Simulation summary

We ran PET-OMat-S (machine-learned potential) on In2Ga3Al3N8 (Pm) (-1% biaxial strain in the (001) plane) and found that its volume is 12.2 Å³ per atom.
We ran GGA-PBEsol on Zr6NiTe2 (P-62m) (+2.4% biaxial strain in the (0001) plane) and found that its volume is 21.1 Å³ per atom.
We ran GGA-PBE on SrCeO3 (P3m1) and found that its volume is 15.7 Å³ per atom.
When orthorhombic CrB (-1% uniaxial strain along [010]) is calculated with GGA-PBEsol, the volume is 8.1 Å³ per atom. Measurements on unstrained CrB (Cmcm) find a volume of 8.55 Å³/atom (diffraction).
We ran GGA-PBEsol on PdCu2 (P-3m1) and found that its volume is 12.6 Å³ per atom.
When W4S3Se2Te3 (Pm) (+1.5% biaxial strain in the (001) plane) is calculated with optB88-vdW, the volume is 24.0 Å³ per atom.
We ran r²SCAN on RuNiSi2 (Pmn21) and found that its volume is 12.7 Å³ per atom.
When NbTiSiGe (Pmmm) (at 10 GPa) is calculated with PET-MAD-S 1.6 (machine-learned potential), the volume is 14.7 Å³ per atom.
We ran PBE+D3(BJ) on WMoS2Se2 (Cm) (-1.5% biaxial strain in the (100) plane) and found that its volume is 18.2 Å³ per atom.
We ran GGA-PBE on MoSi2C3 (P3m1) and found that its volume is 11.3 Å³ per atom.
When LiBiO2 (P4mm) is calculated with r²SCAN+D4, the volume is 14.1 Å³ per atom. In experiments on LiBiO2 (Ibam), the volume is 14.51 Å³/atom (diffraction).
When Y2O3 (R-3c) is calculated with r²SCAN, the volume is 14.6 Å³ per atom. In the lab, Y2O3 (Ia-3) shows a volume of 14.87 Å³/atom (diffraction).
When In3Al3P2Sb4 (P3m1) (at 1 GPa) is calculated with MACE-MPA-0 (machine-learned potential), the volume is 28.9 Å³ per atom.
We ran optB88-vdW on NaLiTaNbO6 (C2) and found that its volume is 13.1 Å³ per atom.
When YHg (Fm-3m) is calculated with PET-OMat-S (machine-learned potential), the volume is 29.3 Å³ per atom. In the lab, YHg (Pm-3m) shows a volume of 24.96 Å³/atom (diffraction).
We ran PET-OMat-S+D3(BJ) (machine-learned potential) on NaTaN2 (R-3m) (+3% biaxial strain in the (0001) plane) and found that its volume is 12.3 Å³ per atom.
When GaAl3O6 (Cm) is calculated with PET-MAD-S 1.6 (machine-learned potential), the volume is 9.6 Å³ per atom.
When AlGa3N4 (Pm) is calculated with PET-OMAD-S (machine-learned potential), the volume is 11.2 Å³ per atom.
When HfZrCN (P4/mmm) is calculated with GGA-PBEsol, the volume is 12.0 Å³ per atom.
When SiSn (P-6m2) is calculated with PET-MAD-S 1.6 (machine-learned potential), the volume is 27.0 Å³ per atom.
When YIn3N4 (Pm-3m) is calculated with r²SCAN, the volume is 13.2 Å³ per atom.
We ran PET-OMat-S (machine-learned potential) on La2PbHfO6 (R-3) (at 6 GPa) and found that its volume is 15.6 Å³ per atom.
We ran SevenNet-l3i5 (machine-learned potential) on ZnIn2Se2Te2 (C2) and found that its volume is 32.0 Å³ per atom.
We ran rev-vdW-DF2 on Ge8SSe7 (Cm) (+1.6% biaxial strain in the (001) plane) and found that its volume is 23.7 Å³ per atom.